First-principles data

r2SCAN-D4//ωB97X-D3(BJ) predicts that gaseous CoEt(CO)3 (name: tricarbonyl(ethyl)cobalt) (remark: not checked against measurements) has a vertical detachment energy of the rearranged anion of 2.49 eV. r2SCAN predicts that a Ga atom (bonded to 4 O; 2.60 Å from the defect) at an O vacancy (charge +2; the missing O was bonded to 2 Ga and 2 Zn; nearest metals Zn at 1.8 Å, Zn at 2.5 Å, Ga at 2.5 Å, Ga at 2.6 Å and Zn at 3.5 Å) in InGaZnO4 in a low-density amorphous state at 5.24 g/cm³ (remark: such values missed their lab check; a learned potential made the glass; includes a lasting rearrangement of the glass) has a ⁷¹Ga NMR quadrupolar coupling parameter C_Q of -11.2 MHz and an EFG asymmetry parameter η of 0.74. PBE0-D3(BJ)//ωB97X-D3(BJ) predicts that the gas-phase dissociative electron attachment e⁻ + Ge(allyl)Cl3 → Ge(allyl)Cl2⁻ + Cl (remark: not checked against measurements) has a thermodynamic threshold energy at 0 K of 0.95 eV. LAK predicts that LiTl (Pm-3m, cubic) (crystal structure from r2SCAN) has a ballistic conductance per unit area across the (001) plane of 0.787 ×10¹⁵ S/m², a ballistic conductance per unit area across the (110) plane of 0.877 ×10¹⁵ S/m² and a ballistic conductance per unit area across the (111) plane of 0.937 ×10¹⁵ S/m². harmonic transition-state theory on RPBE//rev-vdW-DF2 gives CHCC(a) → CCC(a) + H(a) on the Si-terminated (10-12) face of NbSi2 (remark: the surface itself rearranges) a log10 k_fwd (s⁻¹) at 200 °C of 1.1, a log10 k_fwd (s⁻¹) at 300 °C of 3.2, a log10 k_fwd (s⁻¹) at 400 °C of 4.6 and a log10 of the reverse reaction rate per site in s⁻¹ at unit coverages and 300 °C of 5.0. HISS + one-dimensional multiphonon theory with HSE06 coupling gives Cr on In's site in bixbyite In2O3 (Ia-3) (on the In site with 6 O neighbours at a mean 2.18 Å, net spin 2 μB at charge +1 and 3 μB at charge 0, in a metastable form at charge +1) (remark: the host also self-traps holes; from an extrapolated curve; near or past the s-wave limit, so it only shows fast capture; such values missed their lab check badly, and real capture can be far faster) a σp (direct multiphonon, 300 K, q = 0) of 1.9e-14 cm². r2SCAN+rVV10 predicts that rock salt Al0.75Sc0.25N with Zr on 12.5% of the cation sites and compensating vacancies on 4.17% of the cation sites (stress-free, one quasi-random Al28Sc12Zr6N48 cell) (remark: not checked against measurements) has a unit-cell dimension a of 4.265 Å. PBE0-D3(BJ)/SMD//B3LYP-D4 predicts that the aqueous GeH(SiH3)2-SiH3 + HF reaction (Ge–Si cleavage, SiGe cluster model) (microsolvated by 3 additional H2O, c(etchant) = 1 mol/L, direct path without an adduct) (remark: this method missed its lab check) has a G_rel of the reactant complex (RC) at 25 °C, with the infinitely separated reactants set to zero of 32.4 kJ mol⁻¹, a free-energy barrier from the separated reactants at 25 °C for forming Ge–F and breaking Ge–Si with 4 H transfers of 185.9 kJ mol⁻¹ and a ΔG(separated reactants → product complex) at 25 °C of 49.9 kJ mol⁻¹. r2SCAN + Boltzmann transport with a constant mean free path predicts that V3B2 (P4/mbm, tetragonal) (crystal structure from r2SCAN) (remark: not checked against measurements) has a transverse orbital magnetoresistance Δρ/ρ at Bλ = 100 T nm (averaged over three axes) of 1.4 %, a transverse orbital magnetoresistance Δρ/ρ at Bλ = 1000 T nm (averaged over three axes) of 31 %, a longitudinal orbital MR (three-axis average, field × mean free path = 100 T nm) of 0.40 % and a longitudinal orbital MR (three-axis average, field × mean free path = 1000 T nm) of 6.0 %. HSE06 ΔSCF on r2SCAN+rVV10 geometries gives a Cl atom (in Cl4HOSi2; bonded to Si; one of 4 alike) of the adsorbed product of the step O-Si(SiCl3)Cl2* + H2O → O-Si(SiCl3)Cl(OH)* + HCl (earlier: Si2Cl6 binds at O-H and loses Cl as HCl; SiCl3 = trichlorosilyl) on amorphous SiO2 with 4.1 OH per nm² (coverage 0.69 per nm²) (remark: its lab check passed, but had no case like this; one small patch, and a learned potential made the glass; the surface is metastable, as it has a lower form; the product may have lower forms) a Cl 2p3/2 binding energy (referenced to the vacuum level of the adsorbate-free surface, calibrated to one measured line) of 205.76 eV. LAK on r2SCAN geometries predicts that an O atom (bonded to 1 In, 1 Ga and 1 Zn; 3.73 Å from the defect) at an O vacancy (charge 0; the missing O was bonded to 1 In, 1 Ga and 1 Zn; nearest metals In at 1.9 Å, Zn at 2.0 Å, Ga at 2.0 Å, Zn at 3.2 Å and Zn at 3.3 Å) in amorphous In-Ga-Zn-O (In:Ga:Zn = 1:1:4) (remark: such values missed their lab check; a learned potential made the glass; it may ionize in a larger cell) has a ¹⁷O C_Q of 4.83 MHz. ωB97M-V//ωB97X-D3(BJ) predicts that the gas-phase dissociative electron attachment e⁻ + TeO(OH) → Te(OH)⁻ + O (remark: not checked against measurements) has a thermodynamic threshold energy at 0 K of 1.92 eV. PBE0-D3(BJ)/SMD//B3LYP-D4 predicts that the aqueous cleavage of the Si-Cl bond of Si(SiH3)3-Cl (a cluster model of silicon after a halogen's etch) by water (helped by NH4⁺) (microsolvated by 3 additional H2O, c(etchant) = 1 mol/L, direct path without an adduct) (remark: this method missed its lab check) has a G_rel of the reactant complex (RC) at 25 °C, with the infinitely separated reactants set to zero of 30.9 kJ mol⁻¹, a ΔG(separated reactants → TS, 25 °C) for concerted Si–O formation, Si–Cl cleavage and H transfer of 46.1 kJ mol⁻¹ and a ΔG(separated reactants → product complex) at 25 °C of 11.1 kJ mol⁻¹. r2SCAN-D4/SMD//B3LYP-D4 predicts that the aqueous GaCl2(H2O)-SbH2 + HCl reaction (Ga–Sb cleavage, GaSb cluster model) (3 extra explicit H2O, preassociated etchant at 1 mol/L, alternative to the lowest path found, direct route, no adduct) (remark: this method missed its lab check; the metal has fewer neighbors than in many solids, so may react far more easily than its film; the metal may hold too few waters; ωB97M-V's barriers on metals are below measured ones) has a ΔG‡ at 25 °C (maximum rise in G from the reactants or any prior minimum) of 71.0 kJ mol⁻¹. HSE06//r2SCAN+rVV10 predicts that the removal of one surface atom as H2O(g) on originally bare (10-10) face of wurtzite-type ZnO after uptake of 1.5 HCl molecules per square nanometer (periodic surface cell, 1.34 nm² in area) (remark: not checked against measurements; an upper bound) has a removal energy of the most easily removed site found, with surface species providing any ligands of 2.07 eV. r2SCAN+rVV10 predicts that a substrate-free HfO2 film with a thickness of 4 cation layers, cut parallel to the (001) plane of the polar Pca21 crystal (polar axis [001], clean surfaces, cell relaxed in plane, unrelaxed areas, surfaces named by the polarization before relaxation) (remark: not checked against measurements; the film left that phase as it relaxed, and what it became depends on the search) has an average bond length in cation layer 1 from the positive polar surface of 2.047 Å, an average bond length in cation layer 2 from the positive polar surface of 2.095 Å, an average bond length in cation layer 3 from the positive polar surface of 2.095 Å and an average bond length in cation layer 4 from the positive polar surface of 2.047 Å. r2SCAN gives KAu5 (P6/mmm, hexagonal) a length of lattice vector a of 5.742 Å and a c of 4.497 Å. In experiments on KAu5 (P6/mmm), a = 5.663, c = 4.483 Å (diffraction). r2SCAN+rVV10 gives a full inhibitor layer of aniline (bound by aniline + Cl* → C6H6N* + HCl) on Si(100)-(2×1) with two Cl per dimer, one on each dimer atom (3.4 molecules per nm² in a 1.18 nm² surface cell) (remark: this layer may not form) a highest occupied level of the slab relative to vacuum of -5.19 eV and an E_CBM − E_vac of the slab of -3.89 eV. r2SCAN gives a Zn atom (bonded to 4 O; 3.68 Å from the defect) at interstitial H (charge -1; as a hydroxyl; nearest metals Zn at 2.5 Å, Zn at 2.5 Å, In at 2.5 Å, Zn at 2.6 Å and Zn at 2.8 Å) in amorphous In-Zn oxide (In:Zn = 1:2) (remark: such values missed their lab check; a learned potential made the glass; metals trap two of the electrons, and in HSE06 such forms are almost never as stable as charge +1) a QCC C_Q for Zn-67 of -22.5 MHz and an EFG asymmetry parameter η of 0.31. HSE06-D3(BJ)//r2SCAN+rVV10 with a ωB97M-V cluster correction predicts that the etch step H(g) → H (on its neighbour Si), with the surface's Ge-Si parted (the first reaction of H• near the Ge-Si dimer bond of (*Si)2(*SiF)GeF) on Si0.5Ge0.5(100)-(2×1), with one F on each dimer atom (at a site where one Si atom starts bonded to F at 1.59, Ge at 2.38, Ge at 2.39, Ge at 2.46 Å, 1.22 nm² cell) (remark: not checked against measurements; its electronic state is in doubt; one random arrangement of the alloy) has a reaction energy from the separated reactants to the product of -1.33 eV. B3LYP-D4/C-PCM with 12 explicit outer waters predicts that [VO2(C2H3O2)(OH)]- in aqueous media (tetrahedral, singlet, ligand bound by 1 carboxyl O; ligand, in any protonation state: acetate) has a mean length of the V–O bonds to the ligand's carboxyl donors of 1.906 Å, an average V–O(oxo) bond length of 1.629 Å, an average V–OH bond length of 1.775 Å, a number of hydrogen bonds donated to outer-sphere water molecules of 1 and a number of hydrogen bonds accepted from outer-sphere water molecules of 7. r2SCAN+rVV10 gives a freestanding HfO2 membrane with (-111) faces and 6 cation layers, derived from the monoclinic P21/c polymorph (bare, doped with 1 Ta for Hf and 1 N for O per 44 Å² cell, dopants in the outermost cation layer) (remark: this method missed its lab check) a segregation energy from the film's middle (negative if favorable) of -0.433 eV per Ta. CCSD(T)//ωB97X-D3(BJ) predicts that the NH2⁺ + GeH(NH2)2 + 2e⁻ fragmentation channel of gas-phase GeH(NH2)3 under electron impact (remark: not checked against measurements) has a thermodynamic threshold energy at 0 K of 14.92 eV. binary-encounter-Bethe (BEB) theory on Hartree-Fock orbitals with an ωB97M-V threshold predicts that gaseous WEtF5 (name: ethylpentafluorotungsten) (remark: not checked against measurements; Hartree-Fock's electronic state may differ from DFT's) has a total ionization cross section at an incident electron energy of 100 eV of 12.7 Å², a total ionization cross section at an incident electron energy of 200 eV of 11.4 Å², a total ionization cross section at an incident electron energy of 500 eV of 7.43 Å² and a total ionization cross section at an incident electron energy of 1000 eV of 4.71 Å².